Simulation summary

Calculations on CaZn2N2 in #164 with HSE06 hybrid DFT yield a computed electronic band gap of 1.9 eV. As measured, CaZn2N2 (P-3m1) has a band gap of 1.9 eV (crystalline CaZn2N2, powder, 300 K, optical absorption).
Calculations on Na3LiGe2O6 in C2/m with r2SCAN meta-GGA yield a computed electronic band gap of 4.4 eV.
With r2SCAN meta-GGA, we obtain for Na2GeP2 in #72 a computed electronic band gap of 0.9 eV.
With HSE06 hybrid DFT, we obtain for LuCuSb2 in #129 a computed electronic band gap of 0.0 eV.
With r2SCAN+rVV10, we obtain for Sr2Cu(OH)6 in #14 a computed electronic band gap of 1.8 eV.
With r2SCAN meta-GGA, we obtain for RhRuO4 in #65 a computed electronic band gap of 0.0 eV.
Calculations on CrB2O4F2 in #8 with r2SCAN+rVV10 yield a computed electronic band gap of 1.1 eV.
Calculations on rock-salt CaSe in #225 with HSE06 hybrid DFT yield a computed electronic band gap of 3.0 eV. When CaSe (Fm-3m) is measured, the band gap is 3.85 eV (NaCl type, single crystal, 2 K, indirect, X conduction band to Γ valence band).
Calculations on ThN2 in #139 with r2SCAN meta-GGA yield a computed electronic band gap of 0.0 eV.
With r2SCAN meta-GGA, we obtain for U2Cr2C3 in C2/m a computed electronic band gap of 0.0 eV.
With an optimally tuned hybrid with spin-orbit coupling, we obtain for Tl3BaCl5 in #139 a computed electronic band gap of 4.5 eV.
Calculations on WMoTe4 in P-3m1 with HSE06 hybrid DFT yield a computed electronic band gap of 1.2 eV.
Calculations on Li2Cu7S6 in #156 with r2SCAN meta-GGA yield a computed electronic band gap of 0.0 eV.
With r2SCAN+rVV10, we obtain for Pd2PtS6 in #14 a computed electronic band gap of 0.6 eV.
With HSE06 hybrid DFT, we obtain for Li4PdO3 in #47 a computed electronic band gap of 3.0 eV.
Calculations on CsLuZn3Te5 in #160 with HSE06 hybrid DFT yield a computed electronic band gap of 1.9 eV.
Calculations on L-SbOF with HSE06 hybrid DFT yield a computed electronic band gap of 4.2 eV.
Calculations on Rb2LiVS4 in #70 with GW (G0W0 from HSE06) yield a computed electronic band gap of 3.5 eV.
Calculations on Li3TlO3 in #14 with HSEsol yield a computed electronic band gap of 2.3 eV.
With DFT (PBE), we obtain for Na3Hg2 in #136 a computed electronic band gap of 0.0 eV.
With HSE06 hybrid DFT, we obtain for ZnCl2 in #60 a computed electronic band gap of 4.2 eV.
With HSE06 hybrid DFT, we obtain for RuSi2P4 in #8 a computed electronic band gap of 1.6 eV.
With DFT (PBE), we obtain for Cr2WTe6 in #11 a computed electronic band gap of 0.0 eV.
With r2SCAN meta-GGA, we obtain for cubic perovskite BaThO3 a computed electronic band gap of 3.7 eV.